Mo3TaN4 in P-3m1, no. 164, (10-10) facet, t_film = 9.9 Å | GGA-PBEsol | work function: 4.70 eV
GaAu, (001) film, approximately 13 Å thick, with Sn on the outermost Ga sites | PW91 (remark: doubtful) | work function: 4.33 eV
NbTiGe2Si2 in C2, no. 5, (100) facet, t_film = 6.4 Å | GGA-PBE | work function: 4.22 eV
GaAuLi2 in F-43m, no. 216, (110) facet, t_film = 10.9 Å | LDA | work function: 3.84 eV
TiSi2 (titanium disilicide), (001) film, approximately 7 Å thick, with W on the outermost Si sites | GGA-PBEsol | work function: 4.98 eV
Ag3Mg, (111) film, thickness ≈ 9 Å | RPBE | work function: 3.90 eV
TiSi (titanium monosilicide), (100) film, approximately 10 Å thick, with C on the outermost Si sites | GGA-PBEsol | work function: 3.05 eV
C in Fmmm, sheet, 1 layer | PBE0 | work function: 4.30 eV; vs experiment: C (graphene, P63/mmc): work function 4.6 eV (monolayer)
SnRh2 in Pnma, no. 62, (010) facet, t_film = 4.2 Å | r²SCAN | work function: 4.69 eV
NiCoSi4 in P4/mmm, no. 123, (101) facet, t_film = 9.2 Å | GGA-PBE | work function: 5.10 eV
NiMnCl2I2 in Cm, no. 8, sheet, 1-layer | LDA (remark: doubtful) | work function: 5.71 eV
ReMoS2Te2 in Imm2, no. 44, (110) facet, t_film = 15.3 Å | GGA-PBE | work function: 4.63 eV
InPd2Lu2 in P4/mbm, no. 127, (100) facet, t_film = 7.5 Å | GGA-PBE | work function: 3.21 eV
SrSnP in P4/nmm, (110) surface, 9.2 Å film | r²SCAN | work function: 3.50 eV
rock-salt nickel oxide, (110) facet, t_film = 4.3 Å | optB86b-vdW (remark: doubtful) | work function: 4.85 eV; vs experiment: NiO (Fm-3m): work function 6.3 eV (photoemission spectroscopy)
B31 nickel monosilicide, (100) facet, t_film = 10.2 Å | GGA-PBEsol | work function: 4.87 eV; vs experiment: NiSi (Pnma): work function 4.84 eV (approximate value)
ScSb3Se2Te4, neutral Sb vacancy (site 3 of 3) in a sheet, 20-atom cell | revPBE (remark: doubtful) | work function: 4.90 eV
TiSe (titanium monoselenide) in Pnma, no. 62, (001) facet, t_film = 6.3 Å | r²SCAN | work function: 4.08 eV
Ni2B (dinickel boride) in I4/mcm, no. 140, (101) facet, t_film = 6.4 Å | GGA-PBEsol | work function: 4.98 eV
TaWTiC3 in P3m1, no. 156, (11-20) facet, t_film = 6.2 Å | GGA-PBEsol | work function: 4.26 eV
K in Im-3m, (001) surface, 10.4 Å film | GGA-PBEsol | work function: 2.28 eV; vs experiment: K (bcc, Im-3m): work function 2.24 eV
PtIr, (010) film, approximately 8 Å thick, with Ag on the outermost Ir sites | GGA-PBEsol | work function: 5.01 eV
Ti2CN in Pmmn, no. 59, (001) facet, t_film = 18.1 Å | r²SCAN | work function: 3.82 eV
MgAg2Cd in Fm-3m, (110) surface, 7.0 Å film | r²SCAN | work function: 4.28 eV
ZnLi in Pm-3m, no. 221, (110) facet, t_film = 8.6 Å | GGA-PBEsol | work function: 3.28 eV
IrRu in P4/mmm, no. 123, (110) facet, t_film = 5.7 Å | GGA-PBE | work function: 5.12 eV
NbN (niobium nitride), (10-10) film, approximately 8 Å thick, with Ta on the outermost Nb sites | LDA | work function: 4.23 eV
CrSbS3 (chromium antimony trisulfide) in P3m1, no. 156, sheet, 3L | rev-vdW-DF2 (remark: doubtful) | work function: 5.23 eV
MoGeSi in I4mm, no. 107, (110) facet, t_film = 9.2 Å | BLYP | work function: 3.87 eV
VTiO4 in Cmmm, no. 65, (010) facet, t_film = 6.4 Å | LDA | work function: 5.31 eV
Pt3Ir in P4/mmm, no. 123, (110) facet, t_film = 7.9 Å | optB88-vdW | work function: 5.89 eV
NiAs2 (nickel diarsenide), (111) film, approximately 10 Å thick, with Bi on the outermost As sites | GGA-PBE | work function: 3.95 eV